Calculated properties

MgZnSiO4 (space group #24), strained +1.5% in shear between [010] and [100]; rigid-ion Morse (force field); ΔE vs. the undeformed cell: 0.547 meV per atom; shearing stress: 1.012 GPa
CsMn2P2 (space group I4/mmm), +1.6% biaxial strain in the (001) plane; r²SCAN; DOS within ~0.2 eV of EF: 0.584 states/eV per atom; near-EF spin polarization: -34.28 %; maximum local spin moment: 2.175 μB; vs measured: CsMn2P2 (I4/mmm): ordered moment = 2.94 μB (for Mn, at 3.5 K, by neutron diffraction, on a powder)
Mg4Te3S (space group #8); PET-OMat-S+D3(BJ) (machine-learned potential) (remark: without LO-TO splitting); highest-frequency Γ mode without LO–TO splitting: 316 1/cm
CrSiTe3, sheet, +2% biaxial strain in its plane; HSE06; conduction band minimum below the vacuum level: 4.39 eV
Mg3ZnO4 (space group #123); PET-OMat-S+D3(BJ) (machine-learned potential); average volume per atom: 9.5 Å3/atom
HfTiN2 (space group #123), at 10 gigapascals; PBE; calculated band-gap energy: 0.00 eV
CdSnSb2 (space group I-42d); optB88-vdW; heat of formation: -0.02 eV/atom
R-phase bismuth ferrite, +1.2% (0001) biaxial strain; mBJ (remark: doubtful); hole effective mass (harmonic mean over directions): 1.634 mₑ